## B2 PdAl (Pm-3m)
HSE results
energy of formation: -1.02 eV/atom
measured: PdAl (phase not stated): formation enthalpy = -180 kJ/mol

## ZrW2O8 (P213)
GGA-PBE results
volume: 18.2 Å³/atom
measured: volume = 17.44 Å³/atom (diffraction)

## Rb3Sb2Br9 (P-3m1), structure from r2SCAN with the rVV10 vdW correction
HISS results
calculated band gap: 2.54 eV
measured: optical gap = 2.48 eV

## Ti5Si3 (P63/mcm)
GGA-PBE results
net moment: 0.00 μB/atom

## rock-salt AgBr (Fm-3m)
MS2 results
remark: without LO-TO splitting
top optical phonon: 81 cm-1
measured: highest zone-centre phonon = 85 cm⁻¹ (25 K, far-infrared reflection)

## chalcopyrite AgGaS2
BLYP results
calculated least direct gap: 0.71 eV
measured: band gap = 2.7 eV (77 K, photoluminescence excitation)

## ThO2 (Fm-3m)
revPBE results
bulk modulus: 180 GPa
measured: bulk modulus = 193 GPa (single crystal, 298 K, from ultrasonic single-crystal constants)

## CrCl2 (Pnnm)
BEEF-vdW results
spin moment of Cr: 3.40 μB
measured: ordered moment = 3.86 μB (distorted rutile, for Cr)